Computed values

Crystal	Space group	Case	observed	Functional	Calculated energy band gap [eV]
rhombohedral SnP2S6	R3	on the r2SCAN+rVV10 structure	band gap 2.3 eV (layered rhombohedral R3, single crystal, UV-Vis-NIR transmission)	r2SCANh	2.15
InAlP2	I-42d	on the r2SCAN structure	Al0.5In0.5P (alloy, F-43m): smallest direct gap 2.61 eV (film, 6e+17 carriers per cm³, p-type cladding layer in laser structure, photoreflectance)	an optimally tuned hybrid with spin-orbit coupling	2.50